DFT results

Formula; Space group; System; Theory; Volume per atom [Å3/atom]; experiment
AlCu2Rh; P4/mmm, tetragonal; -; GGA-PBEsol; 12.4; -
chalcopyrite GaAgS2; -; [001] axis strained uniaxially by +1.5%; PET-MAD-S 1.6 (machine-learned potential); 21.6; unstrained GaAgS2 (I-42d): volume 21.30 Å³/atom (diffraction)